Calculated properties

crystal; symmetry; functional; remark; computed band gap [eV]; experimental value
GaScCl4; P2/c; DFT-HSE06; -; 3.80; -
NaGeP; R3m; DFT-PBE; -; 0.45; -
Na2Ca(O2)2; C2/m; DFT-HSE06; -; 4.43; -
CaAl2Se4; Cccm; DD-r2SCANH with spin-orbit coupling; -; 4.58; -
α-WO3; P4/nmm; DFT-r2SCAN; -; 0.93; WO3 (γ, monoclinic I): band gap 2.6 eV (298 K)
ZnAgTm; Pnma; DFT-r2SCAN; 4f levels left out; 0.00; -
Zn2PI; R-3m; r2SCAN+rVV10; -; 0.00; -
RhInF6; R-3; r2SCAN+rVV10; -; 2.28; -
CaNaHF2; R-3m; DFT-HSE06; -; 5.49; -
LuCs2F5; I-4m2; DFT-HSE06; -; 6.52; -
TiCdCs2Se4; C2/c; DFT-r2SCAN; -; 1.69; -
Pd2Sr2GeP; P-6m2; DFT-PBEsol; -; 0.00; -
CaLiN; Pnma; r2SCAN+rVV10; -; 1.89; -
Sr2H3I; P-3m1; DFT-HSE06; -; 3.00; -
ZnAu2SiO4; P42/nnm; DFT-r2SCAN; -; 0.99; -
ZnCaC3; P6/mmm; DFT-PBEsol; -; 0.00; -
CdAgBr3; R-3; DFT-HSE06; -; 3.23; -
Hg2PbF6; Immm; DFT-HSE06; -; 3.35; -
BiCa2TlTe4; Pmmm; r2SCAN+rVV10; -; 0.00; -
post-perovskite MgGeO3; -; DFT-HSE06; -; 4.73; MgGeO3 (Pbca): optical gap 5.68 eV (polycrystal, 295 K, diffuse reflectance)
NaI; R-3m; DD-RSH-CAM with spin-orbit coupling; -; 5.78; NaI (Fm-3m): band gap 5.9 eV (300 K, Tl-activated scintillator)
MgBa2H6; P-3m1; DFT-HSE06; -; 3.89; -
CdCs2O2; I4/mmm; DFT-HSE06; -; 3.07; -
BrF; Pnma; r2SCAN+rVV10; -; 1.59; -
Ti2ThO6; C2/m; DFT-r2SCAN; -; 3.44; -
BiBr; C2/m; r2SCAN+D4; -; 0.74; -
BeH2; I-42d; DFT-r2SCAN; -; 5.14; -
LiAlI4; I-4; DFT-HSE06; -; 4.56; -
TlPdRbAs2; Cmcm; DFT-HSE06; -; 0.63; -
Sn2Ni2La; P4/nmm; DFT-r2SCAN; -; 0.00; -
Li2Te; F-43m; DFT-HSE06; -; 2.95; -
PtTl2Br4; P4/mmm; DFT-HSE06; -; 1.98; -